{"formula": "WNiPt3", "sg": "Cm", "xc": "PBEsol", "longitudinal wave speed cL in a polycrystal [km s⁻¹]": 4.836, "shear sound speed (polycrystalline) [km s⁻¹]": 2.472, "Debye temperature from elastic constants [K]": 340.8}
{"formula": "orthorhombic CaAl₂Se₃S", "sg": "Ccc2, No. 37", "xc": "PBEsol", "longitudinal wave speed cL in a polycrystal [km s⁻¹]": 4.240, "shear sound speed (polycrystalline) [km s⁻¹]": 2.350, "Debye temperature from elastic constants [K]": 271.5}
{"formula": "cubic AuAt", "sg": "F-43m, No. 216", "xc": "HSE06", "longitudinal wave speed cL in a polycrystal [km s⁻¹]": 2.227, "shear sound speed (polycrystalline) [km s⁻¹]": 0.896, "Debye temperature from elastic constants [K]": 90.66}
{"formula": "Cr5Pt", "sg": "Cmmm", "xc": "r²SCAN", "remark": "doubtful", "longitudinal wave speed cL in a polycrystal [km s⁻¹]": 5.202, "shear sound speed (polycrystalline) [km s⁻¹]": 3.106, "Debye temperature from elastic constants [K]": 426.1}
{"formula": "rock-salt rubidium iodide", "xc": "PET-OMAD-S (machine-learned potential)", "longitudinal wave speed cL in a polycrystal [km s⁻¹]": 2.202, "shear sound speed (polycrystalline) [km s⁻¹]": 1.169, "Debye temperature from elastic constants [K]": 106.6, "expt.": "longitudinal speed of sound = 2.24 km/s (298 K), transverse speed of sound = 1.198 km/s (298 K), Debye temperature = 108 K (NaCl structure, 298 K, from elastic constants)"}
{"formula": "Nb3CN2", "sg": "Amm2", "xc": "PBEsol", "longitudinal wave speed cL in a polycrystal [km s⁻¹]": 8.124, "shear sound speed (polycrystalline) [km s⁻¹]": 4.588, "Debye temperature from elastic constants [K]": 673.3}
{"formula": "CrPdNi4", "sg": "F-43m", "xc": "PET-OMat-S (machine-learned potential)", "remark": "not the ground state", "longitudinal wave speed cL in a polycrystal [km s⁻¹]": 5.552, "shear sound speed (polycrystalline) [km s⁻¹]": 3.036, "Debye temperature from elastic constants [K]": 440.4}
{"formula": "monoclinic FeCo₃Cu₂", "sg": "P2/m, No. 10", "xc": "PBEsol", "longitudinal wave speed cL in a polycrystal [km s⁻¹]": 5.741, "shear sound speed (polycrystalline) [km s⁻¹]": 2.862, "Debye temperature from elastic constants [K]": 431.8}
{"formula": "cubic Ba₂ScAsO₆", "sg": "Fm-3m, No. 225", "xc": "PET-OMat-S (machine-learned potential)", "longitudinal wave speed cL in a polycrystal [km s⁻¹]": 6.614, "shear sound speed (polycrystalline) [km s⁻¹]": 3.916, "Debye temperature from elastic constants [K]": 545.0}
{"formula": "cubic Ti₈CN", "sg": "Fm-3m, No. 225", "xc": "HSE06", "longitudinal wave speed cL in a polycrystal [km s⁻¹]": 7.564, "shear sound speed (polycrystalline) [km s⁻¹]": 3.996, "Debye temperature from elastic constants [K]": 544.9}
{"formula": "LiMgHgAs", "sg": "F-43m", "xc": "WC", "longitudinal wave speed cL in a polycrystal [km s⁻¹]": 3.687, "shear sound speed (polycrystalline) [km s⁻¹]": 1.953, "Debye temperature from elastic constants [K]": 245.3}
{"formula": "orthorhombic RhCu", "sg": "Amm2, No. 38", "xc": "PBEsol", "longitudinal wave speed cL in a polycrystal [km s⁻¹]": 5.392, "shear sound speed (polycrystalline) [km s⁻¹]": 2.568, "Debye temperature from elastic constants [K]": 369.5}
{"formula": "trigonal Ti₂VRh₉", "sg": "P-3m1, No. 164", "xc": "PBEsol", "longitudinal wave speed cL in a polycrystal [km s⁻¹]": 6.600, "shear sound speed (polycrystalline) [km s⁻¹]": 3.772, "Debye temperature from elastic constants [K]": 523.5}
{"formula": "tetragonal Ru₂Rh₄InGa₅", "sg": "I4/mmm, No. 139", "xc": "PBEsol", "longitudinal wave speed cL in a polycrystal [km s⁻¹]": 5.466, "shear sound speed (polycrystalline) [km s⁻¹]": 2.798, "Debye temperature from elastic constants [K]": 388.6}
{"formula": "Cs3RbCu2AsP", "sg": "Pm", "xc": "PBEsol", "longitudinal wave speed cL in a polycrystal [km s⁻¹]": 2.474, "shear sound speed (polycrystalline) [km s⁻¹]": 1.219, "Debye temperature from elastic constants [K]": 129.0}
{"formula": "cubic Hf₄O", "sg": "Pm-3m, No. 221", "xc": "MACE-MPA-0 (machine-learned potential)", "longitudinal wave speed cL in a polycrystal [km s⁻¹]": 3.986, "shear sound speed (polycrystalline) [km s⁻¹]": 2.009, "Debye temperature from elastic constants [K]": 256.1}